Calculated properties

Q: What does BEEF-vdW give for a (010) slab of magnesium zinc oxide (MgZn₂O₃) (space group Cc) (9.6 Å film)?
A: The computed minimum vertical band gap is 1.878 eV.
When MgZn2O3 (alloy, P63mc) is measured, the band gap is 3.99 eV (film, optical transmission).

Q: What does HSE06+D3 give for I2 S2 Zr1 (space group P1̄)?
A: The computed minimum vertical band gap is 2.192 eV.

Q: What does TM give for B1 P1 Se4 (space group I4̄)?
A: The computed minimum vertical band gap is 1.709 eV.

Q: What does HSE06 give for scandium zirconium oxide (Sc₂Zr₂O₇) (space group C2/m)?
A: The computed minimum vertical band gap is 6.078 eV.

Q: What does vdW-DF2 give for a freestanding sheet of lithium hafnium chloride (Li₂HfCl₆) (space group R3̄) (2 layers)?
A: The computed minimum vertical band gap is 4.350 eV.

Q: What does optB88-vdW give for a Cl6 Li1 Rb1 Te1(112̄0) slab (space group P312) (9.9 Å film)?
A: The computed minimum vertical band gap is 1.651 eV.

Q: What does HSE06 give for the (001) surface of AgGaOS (space group P21/c) (8.7 Å film)?
A: The computed minimum vertical band gap is 2.973 eV.

Q: What does HSEsol give for Pb4 Se2 Sn1 Te3 (space group Cm)?
A: The computed minimum vertical band gap is 0.817 eV.

Q: What does HISS give for a (010) slab of thallium hafnium selenide (Tl₂HfSe₃) (space group P2₁/m) (7.9 Å film)?
A: The computed minimum vertical band gap is 2.939 eV.

Q: What does BLYP+D3 give for Cd2STe (space group Pmn21)?
A: The computed minimum vertical band gap is 0.452 eV.

Q: What does TPSS give for a Ge1 O4 Sn1(100) slab (space group Pmmm) (7.6 Å film)?
A: The computed minimum vertical band gap is 0.641 eV.

Q: What does r²SCAN+rVV10 give for the (110) surface of YLuS3 (space group Cmcm) (14.3 Å film)?
A: The computed minimum vertical band gap is 1.516 eV.

Task: estimate the PBEsol result for a (010) slab of magnesium mercury zinc telluride (MgHgZnTe₃) (space group Cm) (8.9 Å film).
Answer: computed minimum vertical band gap 1.551 eV

Task: estimate the MS0 result for the (11-20) surface of HgZn2Se2Te (space group P3m1) (4.2 Å film).
Answer: computed minimum vertical band gap 2.045 eV

Task: estimate the HSE06 result for a (001) slab of thallium zinc fluoride (Tl₂ZnF₄) (space group I4/mmm) (6.9 Å film).
Answer: computed minimum vertical band gap 5.359 eV

Q: What does PBEsol give for AlVO4 (space group Cmcm)?
A: The computed minimum vertical band gap is 3.115 eV.